| crystal | space group | measured | method | shear modulus [GPa] | Young's modulus [GPa] | Poisson ratio | density [g/cm³] | hydrostatic bulk modulus [GPa] | universal anisotropy index |
|---|---|---|---|---|---|---|---|---|---|
| Tb2Mg3Ni2 | Cmmm | - | r²SCAN | 24.5 | 64.0 | 0.31 | 5.62 | 54.6 | 2.5 |
| YGaF6 | Fm-3m | - | r²SCAN | 40.4 | 106 | 0.32 | 3.39 | 97.7 | 5.4 |
| SrAu2SiS4 | I222 | - | r2SCAN+rVV10 | 11.8 | 32.0 | 0.36 | 5.75 | 34.1 | 2.1 |
| La4Pd12Ga | Im-3m | - | r²SCAN | 25.5 | 71.4 | 0.40 | 9.93 | 121 | 0.20 |
| Mn5Si3 | I4mm | Mn5Si3 (hexagonal, P63/mcm): density 6.02 g/cm³ (theoretical density) | r²SCAN | 86.3 | 209 | 0.21 | 6.21 | 120 | 0.73 |
| MoTe2 | C2/m | MoTe2 (P63/mmc): density 7.7 g/cm³, bulk modulus 39.4 GPa (by x-ray diffraction under pressure, on a powder) | r2SCAN+rVV10 | 18.9 | 48.6 | 0.29 | 7.41 | 27.0 | 8.7 |
| Li7Sn2 | Cmmm | density 2.96 g/cm³ (orthorhombic, from lattice constants) | r²SCAN | 26.3 | 60.6 | 0.15 | 2.98 | 28.8 | 1.3 |
| Ti3CrB4 | Pmmm | - | r²SCAN | 203 | 464 | 0.14 | 4.94 | 215 | 0.10 |
| InOF (indium oxide fluoride) | Fddd | density 6.6 g/cm³ | r²SCAN | 64.2 | 170 | 0.32 | 6.57 | 158 | 0.34 |
| Ca2Mn2O7 | P-1 | - | r2SCAN+U | 41.2 | 105 | 0.28 | 3.58 | 70.1 | 1.5 |
| Pd3Tl2S2 | R-3m | - | r²SCAN | 17.1 | 46.9 | 0.37 | 9.30 | 60.8 | 0.67 |
| Ti4MoRu3 | P4/mmm | - | r²SCAN | 92.0 | 242 | 0.31 | 8.32 | 216 | 0.29 |